## LiGaMn2O6 (R3), neutral O vacancy (site 1 of 2), 40-atom cell
r2SCAN+rVV10 results
calculated largest energy gap near the Fermi level: 0.540 eV
calculated HOMO-LUMO gap: 0.000 eV

## zinc tungsten oxide (ZnWO4) (No. 13), Fe_Zn defect, site fraction 1/4
LDA results
remark: doubtful
calculated largest energy gap near the Fermi level: 1.117 eV

## rhombohedral BiFeO3 (R3c), Si substituting for Fe, 1 in 6
r2SCAN results
calculated largest energy gap near the Fermi level: 1.471 eV
calculated HOMO-LUMO gap: 0.000 eV

## CsKIn2I4 (P2/m)
HSE06 results
calculated largest energy gap near the Fermi level: 3.044 eV
calculated HOMO-LUMO gap: 3.044 eV

## KTlTeSe4 (No. 8)
HSE06 results
calculated largest energy gap near the Fermi level: 1.317 eV
calculated HOMO-LUMO gap: 1.317 eV

## polonium(IV) iodide (PoI4) (No. 15), Sb_Po defect, site fraction 1/8
HSE06+D3(BJ) results
calculated largest energy gap near the Fermi level: 1.868 eV
calculated HOMO-LUMO gap: 0.000 eV

## ordered Ga0.5Al0.5Sb (No. 21), neutral Ga_Al defect (site 2 of 2), 24 atoms per supercell
SOGGA11 results
calculated largest energy gap near the Fermi level: 0.574 eV
calculated HOMO-LUMO gap: 0.574 eV

## BaSrGa4O8 (No. 44), neutral Cu_i defect, 28 atoms per supercell
PBEsol+D3(BJ) results
calculated largest energy gap near the Fermi level: 2.349 eV
calculated HOMO-LUMO gap: 0.000 eV

## MnBiS2Br (No. 12), Cd_Mn defect (next to 4 Br and 2 S), site fraction 1/6
r2SCAN0 results
remark: not the ground state
calculated largest energy gap near the Fermi level: 3.172 eV
calculated HOMO-LUMO gap: 3.172 eV
M_tot per cell: 25 Bohr magnetons
maximum site-projected spin moment: 4.668 Bohr magnetons

## YScTa2O8 (No. 5), P_O defect (site 4 of 4), site fraction 1/16
r2SCAN results
calculated largest energy gap near the Fermi level: 1.183 eV
calculated HOMO-LUMO gap: 0.874 eV

## HgZn3S3Te (Cm)
mTASK results
calculated largest energy gap near the Fermi level: 1.359 eV
calculated HOMO-LUMO gap: 1.359 eV

## ScSbSe2Te, sheet
HSE06 results
calculated largest energy gap near the Fermi level: 1.528 eV
calculated HOMO-LUMO gap: 1.528 eV

## ScInO3 (No. 146), Ge_In defect (site 1 of 2), site fraction 1/8
HSE06 results
calculated largest energy gap near the Fermi level: 3.992 eV
calculated HOMO-LUMO gap: 0.000 eV

## In2Al2AsSb3 (No. 8)
PBE0 results
calculated largest energy gap near the Fermi level: 0.828 eV
calculated HOMO-LUMO gap: 0.828 eV

## low-pressure magnesium boronitride, P_N defect (5-fold site), site fraction 1/24
HSE06 results
calculated largest energy gap near the Fermi level: 1.704 eV
calculated HOMO-LUMO gap: 1.704 eV

## α-copper indium selenide, Ag_Cu defect, site fraction 1/10
HISS results
calculated largest energy gap near the Fermi level: 1.213 eV
calculated HOMO-LUMO gap: 1.213 eV
experiment: undoped CuInSe2 (I-42d): band gap 1.0 eV

## KYIn2I6 (No. 146), neutral Y_In defect (site 1 of 2), 30 atoms per supercell
WC results
calculated largest energy gap near the Fermi level: 1.727 eV
calculated HOMO-LUMO gap: 0.282 eV

## RhTeBr, sheet
SCAN+rVV10 results
calculated largest energy gap near the Fermi level: 0.795 eV
calculated HOMO-LUMO gap: 0.795 eV

## antiferroelectric lead(II) zirconate, Ga_Pb defect (8-fold site), site fraction 1/8
r2SCANh results
calculated largest energy gap near the Fermi level: 1.909 eV
calculated HOMO-LUMO gap: 1.909 eV
M_tot per cell: 1 Bohr magnetons
maximum site-projected spin moment: 0.188 Bohr magnetons

## tantalum(IV) oxide (TaO2) (No. 88)
vdW-DF-cx results
calculated largest energy gap near the Fermi level: 1.709 eV
calculated HOMO-LUMO gap: 0.138 eV
experiment: TaO2 (P42/mnm): band gap 0.3 eV (film, spectroscopic ellipsometry)

## Be3ZnO4 (I-42m)
PBEsol results
calculated largest energy gap near the Fermi level: 4.385 eV
calculated HOMO-LUMO gap: 4.385 eV

## Sc3GaAl2N6 (No. 156)
PBE0 results
calculated largest energy gap near the Fermi level: 4.765 eV
calculated HOMO-LUMO gap: 4.765 eV

## CaMgTi2O6 (No. 146)
DD-RSH-CAM results
calculated largest energy gap near the Fermi level: 6.946 eV
calculated HOMO-LUMO gap: 6.946 eV

## HfGe3Si2N8 (No. 12), P_N defect (next to 1 Ge, 1 Hf and 2 Si), site fraction 1/16
r2SCAN results
calculated largest energy gap near the Fermi level: 0.665 eV
calculated HOMO-LUMO gap: 0.665 eV

## Rb2NaMnO4 (No. 11), Tc_Mn defect, site fraction 1/4
DD-RSH-CAM results
remark: doubtful
calculated largest energy gap near the Fermi level: 4.169 eV

## PbTi3O7 (No. 11), substitutional vanadium impurity at the titanium site (site 3 of 3), site fraction 1/12
r2SCAN results
calculated largest energy gap near the Fermi level: 1.331 eV
calculated HOMO-LUMO gap: 1.331 eV

## RbScCr2O8 (No. 12), neutral Cr_i defect, 36 atoms per supercell
GW (G0W0@r2SCAN) results
remark: doubtful
calculated largest energy gap near the Fermi level: 1.863 eV

## YLuO3 (No. 161), neutral Vac_Lu defect, 30 atoms per supercell
DD-r2SCANH results
remark: doubtful
calculated largest energy gap near the Fermi level: 2.965 eV

## Mg2Cd4HgSe7 (No. 160), neutral Vac_Mg defect (site 2 of 2), 42 atoms per supercell
HSE06 results
remark: doubtful: the moment doesn't fit the electron count, so bands are partly filled on this k-mesh
calculated largest energy gap near the Fermi level: 0.932 eV
calculated HOMO-LUMO gap: 0.000 eV
M_tot per cell: 1.649 Bohr magnetons
maximum site-projected spin moment: 0.337 Bohr magnetons

## BaMg2SbBi (No. 156), P_Sb defect, site fraction 1/9
DD-RSH-CAM results
calculated largest energy gap near the Fermi level: 1.265 eV
calculated HOMO-LUMO gap: 1.265 eV

## Zn6S2Se3Te (P-4m2), neutral Se vacancy (site 2 of 2), 24-atom cell
HSE06 results
calculated largest energy gap near the Fermi level: 2.024 eV
calculated HOMO-LUMO gap: 2.024 eV

## WMo2VTe8 (No. 187), Cr_W defect, site fraction 1/4
B1WC results
remark: doubtful
calculated largest energy gap near the Fermi level: 0.594 eV
calculated HOMO-LUMO gap: 0.594 eV
M_tot per cell: 4 Bohr magnetons
maximum site-projected spin moment: 2.422 Bohr magnetons